Q: What does DFT (PBEsol) give for a (0 1 0) slab of In₃GaNAs₃ in Cm (8.1 Å slab)?
A: The calculated band gap Eg is 0.8 eV.

Task: estimate the r2SCAN meta-GGA result for a (1 0 0) slab of alpha-Sr₂VO₄ in I4/mmm (5.7 Å slab).
Answer: calculated band gap Eg 0.0 eV
In the lab, Sr2VO4 (I4/mmm) shows a band gap of 0.2 eV (film, optical conductivity).

Q: What does HSEsol+SOC give for NbRu₅Al₄ in P4/mmm?
A: The calculated band gap Eg is 0.0 eV.

Task: estimate the DFT (PBEsol) result for NiCuAl₂ in Fm3̄m.
Answer: calculated band gap Eg 0.0 eV

Q: What does HSE06 hybrid DFT give for a (0 1 0) slab of ReFeP in Pnma (3.7 Å slab)?
A: The calculated band gap Eg is 0.0 eV.

Task: estimate the optB88-vdW result for BaTiAsPO₈ in P3.
Answer: calculated band gap Eg 2.9 eV

Task: estimate the LAK result for the (11-20) surface of B2PSb in R3m (3.5 Å film).
Answer: calculated band gap Eg 1.5 eV

Task: estimate the HSE12 result for IGZO in Cm.
Answer: calculated band gap Eg 3.5 eV
In experiments on InGaZnO4 (R-3m), the band gap is 3.27 eV (powder, optical gap).

Q: What does HSE06+D3(BJ) give for 1T-vanadium disulfide (remark: doubtful)?
A: The calculated band gap Eg is 0.4 eV.

Q: What does HSE06 hybrid DFT give for the (11-20) surface of Sr2Ag6Sn in P-3m1 (11.9 Å film)?
A: The calculated band gap Eg is 0.0 eV.

Task: estimate the DD-RSH-CAM result for In₃Al₃GaP₂As₅ in Cm.
Answer: calculated band gap Eg 1.7 eV

Task: estimate the r2SCAN+SOC result for a (112̄0) slab of TaMo₂CN₂ in P6̄m2 (5.8 Å slab).
Answer: calculated band gap Eg 0.0 eV

Q: What does HSE06 hybrid DFT give for a (1 1 1) slab of Rh₃Ni in Pm3̄m (4.3 Å slab)?
A: The calculated band gap Eg is 0.0 eV.

Task: estimate the EV93 result for a (1 0 0) slab of strontium peroxide in Cmcm (12.9 Å slab).
Answer: calculated band gap Eg 1.9 eV

Q: What does HSE06 hybrid DFT give for MgPbF₆ in R3̄?
A: The calculated band gap Eg is 5.6 eV.

Task: estimate the r2SCAN+D3(BJ) result for a two-dimensional crystal of indium monotelluride in R3̄m (2-layer).
Answer: calculated band gap Eg 1.3 eV
As measured, InTe (P63/mmc) has a band gap of 2.1 eV (film, 1 layer, scanning tunnelling spectroscopy).